First-principles data

Q: What does DFT (PBEsol) give for tetragonal Hf5VNb2Co4 (I4/mmm, no. 139) (remark: doubtful: the cell and its end members may not have kept one structure)?
A: The mixing enthalpy with respect to P4/mmm V3NbCo2 and P4/mmm Hf3NbCo2 is 66.66 meV atom⁻¹.

Task: estimate the HSE12 result for the neutral Se_S defect in tetragonal ordered CdS0.5Se0.5 (I-42d, no. 122) (supercell of 40 atoms).
Answer: calculated widest band gap in the vicinity of the Fermi level 2.094 eV and calculated energy gap between occupied and unoccupied states 2.094 eV

Q: What does DFT (r2SCAN) give for orthorhombic MgAg2SnTe2Se2 (Fmm2, no. 42)?
A: The atomic volume is 30.3 Å³/atom.

Q: What does DFT (PBEsol) give for monoclinic ordered In0.4Al0.6P0.4As0.6 (C2, no. 5)?
A: The longitudinal sound speed in the polycrystalline material is 5.328 km/s, the transverse wave speed cT in a polycrystalline solid is 2.940 km/s and the θD from elastic constants is 339.7 K.

Q: What does rVV10 give for a sheet of SiBiTe3 (R-3) (2 layers)?
A: The ionization potential (IP) is 5.21 eV.

Q: What does r2SCAN+rVV10 give for ZrTi3Co4Ge4 (Cm)?
A: The average DOS within approximately ±0.4 eV of the Fermi level is 0.775 states/eV per atom and the mixing enthalpy with respect to P63mc TiCoGe and P63mc ZrCoGe is 9.926 meV atom⁻¹.

Q: What does DFT (r2SCAN) give for the Zn_Cd defect in wurtz-stannite Li2CdGeO4 (substituted fraction x = 1/4)?
A: The a is 6.549 angstrom, the b-axis length is 5.455 angstrom, the c is 5.113 angstrom, the average distance from the impurity site to the 4 nearest atoms is 2.003 angstrom and the change in average atomic volume is -1.886 %.

Q: What does r2SCAN+D3(BJ) give for a 2D form of orthorhombic aluminum chloride oxide (Pca21, no. 29) (2 layers thick)?
A: The cleaving energy is 0.18 J/m2.

Q: What does DFT (r2SCAN) give for a neutral Si-on-Al antisite in La3PdAl3Si2 (P31m) (27-atom cell)?
A: The average nearest-neighbor outward relaxation at the defect site is 0.213 angstrom and the maximum host-atom displacement Δr_max is 0.357 angstrom.

Task: estimate the TPSS result for monoclinic Na6AsPS8 (Pm, no. 6) (remark: doubtful: it includes the strain energy of another functional's geometry).
Answer: mixing enthalpy with respect to Pmn21 Na3AsS4 and Pmn21 Na3PS4 0.431 meV atom⁻¹

Q: What does PET-OMAD-S (machine-learned potential) give for monoclinic ordered Mg0.5Hg0.5Cu4P2 (C2/m, no. 12)?
A: The atomic volume is 14.2 Å³/atom.

Task: estimate the optPBE-vdW result for the (110) surface of HfRhCuAl (F-43m) (6.6 Å film) (remark: doubtful: it includes the strain energy of another functional's geometry).
Answer: surface energy γ 1.66 J/m2

Q: What does PET-MAD-S 1.6 (machine-learned potential) give for Pb substituting for Ti (8-fold site) in Ti5Sn3 (P63/mcm) (1 in 20)?
A: The substitutional energy is 2.91 eV.

Task: estimate the PBE0 result for Ni substituting for Mg in wolframite-type MgWO4 (P2/c) (1 in 8).
Answer: calculated widest band gap in the vicinity of the Fermi level 5.444 eV, calculated energy gap between occupied and unoccupied states 5.444 eV, total spin magnetic moment of the cell 2 μ_B and largest atomic spin magnetic moment 1.762 μ_B
Experiment gives undoped MgWO4 (wolframite, monoclinic, P2/c) a band gap of 4.06 eV.

Task: estimate the MN15-L result for orthorhombic La2YSbP (Pmc21, no. 26).
Answer: average DOS within approximately ±0.4 eV of the Fermi level 0.799 states/eV per atom

Q: What does hybrid DFT (HSE06) give for the (010) surface plane of monoclinic ordered Mg0.5Cd0.5S0.25Te0.75 (Cm, no. 8) (11.1 Å thick film)?
A: The calculated bandgap energy is 2.65 eV.

Task: estimate the DD-RSH-CAM result for the P_Sb defect in double perovskite Ba2InSbO6 (substituted fraction x = 1/4).
Answer: calculated widest band gap in the vicinity of the Fermi level 2.967 eV and calculated energy gap between occupied and unoccupied states 2.967 eV

Task: estimate the HSE12s result for a (100) film of WPd3 (about 9 Å thick ({0001} on the underlying hexagonal axes), with Au for the outermost Pd).
Answer: calculated bandgap energy 0.00 eV

Q: What does DFT (PBEsol) give for S substituting for Se (3-fold site) in Sb5Se8 (F-43m) (1 in 32)?
A: The average DOS within approximately ±0.4 eV of the Fermi level is 0.250 states/eV per atom.

Q: What does hybrid DFT (HSE06) give for the (001) surface of CsGaSe2 (C2/c) (11.3 Å film)?
A: The nearest-neighbor distance averaged over all atoms is 2.694 angstrom, the film thickness (nucleus to nucleus) is 10.28 angstrom and the closest atom–atom distance is 2.230 angstrom.

Q: What does hybrid DFT (HSE06) give for La2CuNiRu2Ge4 (C222)?
A: The heat of formation is -0.66 eV atom⁻¹.

Q: What does r2SCAN+rVV10 give for the neutral As_i defect in tetragonal K2Sc2As2O (I4/mmm, no. 139) (relative to the pure elements, supercell of 35 atoms)?
A: The formation enthalpy is 2.10 eV.

Task: estimate the EAM (force field) result for tetragonal CoPtCu (P4mm, no. 99).
Answer: atomic volume 12.3 Å³/atom

Q: What does MS0 give for the (110) surface of Ba2SrMg (P4/mmm) (12.2 Å film)?
A: The calculated bandgap energy is 0.00 eV.

Task: estimate the DFT (LDA) result for orthorhombic Cs2PtSSe (Imm2, no. 44) (remark: doubtful: it includes the strain energy of another functional's geometry).
Answer: heat of formation -0.99 eV atom⁻¹

Q: What does SCAN+rVV10 give for the (10-10) surface plane of rhombohedral SrMg2Ag2Sn2 (R-3m, no. 166) (6.8 Å thick film)?
A: The average DOS within approximately ±0.2 eV of the Fermi level is 0.458 states/eV per atom.

Task: estimate the DFT (PBEsol) result for the neutral Vac_Co defect (site 2 of 3) in hexagonal Co7Pd (P-6m2, no. 187) (24-atom supercell, Co-rich conditions).
Answer: formation enthalpy 1.83 eV

Task: estimate the r2SCAN+D3(BJ) result for the Bi_Sn defect (site 1 of 2) in triclinic Ta2Sn3Se10 (P-1, no. 2) (substituted fraction x = 1/6).
Answer: average DOS within approximately ±0.4 eV of the Fermi level 0.248 states/eV per atom

Task: estimate the HSE12s result for the (100) surface of Sc2Cu2Zn3 (C2/m) (8.3 Å film).
Answer: work function 3.33 eV

Q: What does hybrid DFT (HSE06) give for the Cd_Zn defect in trigonal BaLaZn2Si2 (P-3m1, no. 164) (substituted fraction x = 1/8)?
A: The average DOS within approximately ±0.4 eV of the Fermi level is 0.428 states/eV per atom.

Task: estimate the DFT (PBEsol) result for the Al_Ni defect (next to 8 Cu and 4 Ni) in monoclinic RhNi5Cu6 (P2/m, no. 10) (substituted fraction x = 1/10).
Answer: average DOS within approximately ±0.4 eV of the Fermi level 1.274 states/eV per atom, total spin magnetic moment of the cell 0.000 μ_B and largest atomic spin magnetic moment 0.000 μ_B

Q: What does DFT (r2SCAN) give for Au substituting for Co in CoTe (P4/nmm) (1 in 16) (remark: doubtful: it includes the strain energy of another functional's geometry)?
A: The substitutional energy is 0.53 eV.